DFT results

According to PET-OMat-S (machine-learned potential), Pt2Fe5Pd (I4/mmm) has a volume of 13.5 Å³/atom.
According to PBEsol, SrPdZnGa (Cm) (remark: doubtful: it relaxed to a cell whose proportions differ from the given one's by over 8%) has a volume of 22.2 Å³/atom.
Experiment gives unstrained SiO2 (amorphous, fused quartz) a static permittivity of 3.9 (at 1 MHz). At the r²SCAN level, SiO2 (P21/c, no. 14) (-2.4% biaxial strain in the (001) plane, other dimensions held) shows a static dielectric constant of 4.0.
At the r²SCAN level, zinc-blende MgSe (F-43m, no. 216) (-2.25% biaxial strain in the (110) plane, other dimensions held) shows a mean distance to the nearest neighbour of 2.530 Å, a shortest distance from Se to its first shell of neighbours of 2.530 Å and a longest distance from Se to its first shell of neighbours of 2.537 Å.
According to r²SCAN, Zn3CdIn2P2N8 (P1, no. 1) has a hole mass (harmonic mean over directions) of 1.019 m_e, a highest zone-centre vibration of the computed cell of 923.9 cm⁻¹ and an energy of mixing from Zn2InPN4 and Cd2InPN4 in the Pmn21 structure of 12.91 meV/atom.
According to HSE06+D3, MgGa2Se4 (R-3m, no. 166) has a volume of 24.3 Å³/atom.
According to LDA, TiNbSi4 (F222) has a density of states within about 0.2 eV of the Fermi level of 0.256 states/eV per atom.
At the r²SCAN level, ZrPt5 (Cmmm, no. 65) shows a density of states within about 0.2 eV of the Fermi level of 0.694 states/eV per atom.
According to optB88-vdW, TiMnRhSn (F-43m, no. 216) has a lowest optical phonon at the zone centre (negative if imaginary) of 202.6 cm⁻¹.
According to PET-MAD-S 1.6 (machine-learned potential), CuZr2 (C2/m) (at 5 GPa) (remark: without LO-TO splitting) has a highest zone-center phonon frequency of 245 cm-1.
At the PBEsol level, TaNbMo6 (P4/mmm) (-1% biaxial strain in the (100) plane) shows a density of states within about 0.2 eV of the Fermi level of 0.472 states/eV per atom, an energy relative to the unstrained cell of 4.138 meV/atom and a mean in-plane stress, positive in tension of -4.359 GPa.
At the rSCAN level, TiRu2P2 (I4/mmm) shows a volume of 14.1 Å³/atom.
At the HSE06 level, Sn2Pb3Si3 (Cmm2, no. 35) shows an elastic Debye temperature of 216.5 K.
At the r²SCAN level, CoPd (P4/mmm) shows a lattice constant a of 2.641 Å, a lattice constant c of 3.764 Å, a density of 10.46 g/cm³, a mean distance to the nearest neighbour of 2.641 Å and a mean distance from Pd to its 12 nearest neighbours of 2.648 Å.
According to WC, ReRh2 (Cmcm) (+2% biaxial strain in the (010) plane) has a density of states within about 0.2 eV of the Fermi level of 0.680 states/eV per atom.
According to r²SCAN, Ti2TaCu3 (Pmmm, no. 47) (on the lattice of Ti2TaAl3) (remark: doubtful) has a Drude plasma energy (mean over directions) of 5.334 eV.
According to PBEsol, MgCdZnS3 (R3m) (-2% uniaxial strain along [11-20]) has an energy relative to the unstrained cell of 1.675 meV/atom and a uniaxial stress, positive in tension of -1.220 GPa.
According to MS-B86bl, MgHg4Te5 (I-4m2) (remark: doubtful: it includes the strain energy of another functional's geometry) has a formation energy of -0.35 eV/atom.
According to PET-OMAD-S (machine-learned potential), RbLi2YCl6 (R-3) has a shear modulus (Hill average) of 7.97 GPa, a Young's modulus (Hill average) of 20.44 GPa, an elastic constant C11 of 33.43 GPa, an elastic constant C12 of 11.07 GPa, an elastic constant C13 of 7.63 GPa and an elastic constant C33 of 23.95 GPa.
According to LDA, ordered YSb0.5As0.5 (P4/mmm, no. 123) has a transverse speed of sound in a polycrystal of 2.799 km/s and an elastic Debye temperature of 313.5 K.
According to MACE-MPA-0 (machine-learned potential), Li2InAlS4 (I-4, no. 82) has a bulk modulus of 43 GPa.
Experimentally, unstrained WSe2 (P63/mmc) has a highest zone-centre phonon of 310 cm⁻¹ (resonant Raman scattering). At the rev-vdW-DF2 level, 2H-WSe2 (P63/mmc) (+3% uniaxial strain along [11-20]) (remark: without LO-TO splitting) shows a highest zone-center phonon frequency of 297 cm-1.
At the r²SCAN level, IrRuCuAl (F-43m) shows a density of states within about 0.2 eV of the Fermi level of 1.120 states/eV per atom, a mean Fermi velocity of 3.479 10⁵ m/s, a Drude plasma energy (mean over directions) of 5.582 eV and a resistivity times mean free path, ρλ (mean over directions) of 6.671 10⁻¹⁶ Ω m².
At the SevenNet-0 (machine-learned potential) level, CuSiAsTe (R3m) shows a bulk modulus of 57 GPa.